Computed values

compound	space group	theory	cell volume per atom [Å^3/atom]	experiment
CaMgSi	P4/nmm	PET-OMAD-S (machine-learned potential)	23	CaMgSi (Pnma): volume 22.68 Å³/atom (100 K, diffraction)